Computed values

With rSCAN, we obtain for diamond cubic Si (Fd-3m) a volume of 20.1 Å³ per atom. Experimentally, it has a volume of 20.02 Å³/atom (diffraction). Calculations on orthorhombic MoWTe4 (Pmmn) with rev-vdW-DF2 yield a volume of 25.4 Å³ per atom. With PBE+D3(BJ), we obtain for rhombohedral Bi2Se3 (R-3m) a volume of 28.1 Å³ per atom. When Bi2Se3 (R-3m) is measured, the volume is 28.38 Å³/atom (diffraction). With SevenNet-l3i5 (machine-learned potential), we obtain for tetragonal Ti2ZrHfPb4O12 (I4mm) a volume of 14.1 Å³ per atom.